Computed values

We ran AK13 on tetragonal Cu2CaGeS4 [No. 121] and found that its median energy of the optical transitions is 6.261 eV.
When L10 PtCo [No. 123] (+3% biaxial strain in the (001) plane) is calculated with MEAM (force field), the energy relative to the unstrained cell is 20.72 meV/atom and the mean in-plane stress, positive in tension is 7.909 GPa.
When monoclinic Au2Sc3Si4 [No. 12] is calculated with GGA-PBEsol, the density of states within about 0.2 eV of the Fermi level is 0.411 states/eV per atom.
We ran LDA on orthorhombic InBr [No. 63] and found that its volume is 29.1 Å³ per atom. Experimentally, it has a volume of 32.67 Å³/atom (diffraction).
We ran MACE-MPA-0 (machine-learned potential) on MnCrAl6 [P4/mmm] (remark: without LO-TO splitting) and found that its top optical phonon is 324 cm⁻¹.
When orthorhombic Zr2N2Te [No. 71] (+2% biaxial strain in the (001) plane) is calculated with SOGGA11, the onset of strong absorption (10 per μm) is 2.333 eV, the reflectance at 589 nm is 35.10 %, the refractive index at 589 nm is 3.890, the extinction coefficient at 589 nm is 0.253, the refractive index at 193 nm is 2.199 and the extinction coefficient at 193 nm is 1.717.
When tetragonal CoSi4O10 [No. 130] is calculated with BEEF-vdW, the energy of formation is -2.30 eV per atom.
When cubic AgBC4N4 [No. 215] (-1.6% uniaxial strain along [001]) is calculated with LDA (remark: doubtful), the hole mass (harmonic mean over directions) is 5.573 m_e.
We ran PET-OMat-S (machine-learned potential) on tetragonal AlCo2Nb [No. 123] and found that its lowest optical phonon at the zone centre (negative if imaginary) is 160.9 cm⁻¹.
We ran MACE-MPA-0 (machine-learned potential) on rhombohedral Hf2TaC2 [No. 166] and found that its elastic constant C44 is 55.31 GPa, its Poisson's ratio (Hill average) is 0.289, its longitudinal speed of sound in a polycrystal is 4.933 km/s, its transverse speed of sound in a polycrystal is 2.687 km/s and its elastic Debye temperature is 368.7 K.
We ran r²SCAN+SOC on tetragonal ReCa2O4 [No. 139] and found that its density of states within about 0.2 eV of the Fermi level is 0.265 states/eV per atom.
We ran HSEsol on orthorhombic CuZr3N [No. 63] and found that its calculated band gap is 0.00 eV.
We ran GGA-PBEsol on Sr3Ga2As4 [C2/m] (+1% uniaxial strain along [010]) and found that its volume is 25.9 Å³ per atom.
When monoclinic BiAgRbCs [No. 11] is calculated with MACE-MPA-0 (machine-learned potential), the bulk modulus is 14 GPa.
We ran PET-OMAD-S (machine-learned potential) on rhombohedral Ru6Pd [No. 166] and found that its shear modulus (Hill average) is 162.2 GPa, its Young's modulus (Hill average) is 411.7 GPa, its elastic constant C11 is 557.8 GPa, its elastic constant C12 is 196.3 GPa, its elastic constant C13 is 155.7 GPa and its elastic constant C33 is 547.3 GPa.
We ran GGA-PBEsol on fcc Ir [Fm-3m] (+3% biaxial strain in the (110) plane) and found that its density of states within about 0.2 eV of the Fermi level is 0.989 states/eV per atom, its mean Fermi velocity is 7.335 10⁵ m/s, its energy relative to the unstrained cell is 60.37 meV/atom and its mean in-plane stress, positive in tension is 21.52 GPa.